Calculated properties

r2SCAN+U gives LiCoSO3F3 in P-1, #2 a site magnetic moment (max.) of 2.61 Bohr magnetons, a Js of 0.00 T and an energetic preference for ferromagnetism over the lowest-lying alternative ordering of -1 meV per magnetic atom.
r2SCAN predicts that RbClO4 in I41/amd, #141 has a net spin moment of 0.0 μ_B/atom.
r2SCAN+U with independent particles and HSE06's gap, where absorption reaches 1 per μm predicts that Li2FeO3 in Fdd2, #43 (gap: HSE06, wavelength: 589, thickness: 500) (remark: by direct transitions alone, 0.15 eV above the indirect gap) has an optical absorption edge taken at α = 1 μm⁻¹ of 2.03 eV.
r2SCAN gives Os8Al9 in I4/mmm, #139 a net spin moment of 0.0 μ_B/atom.
HSEsol gives TlSrI3 in Cmcm, #63 a cell volume per atom of 42 Å³/atom.
r2SCAN+U+rVV10 predicts that Fe2CrBr6 in Pnnm, #58 has a maximum altermagnetic spin splitting of 0.31 eV, a mean altermagnetic band splitting of 0.086 eV and an E(lowest non-altermagnetic order) − E(lowest altermagnetic order) of 7.1 meV per magnetic atom.
r2SCAN+rVV10 predicts that TlCdCl3 in Pnma, #62 has a cell volume per atom of 26 Å³/atom. In the lab, it shows a volume of 26.44 Å³/atom (diffraction).
r2SCAN predicts that RbCuCl3 in Pnma, #62 (remark: the magnetic order is undecided) has a net spin moment of 0.2 μ_B/atom.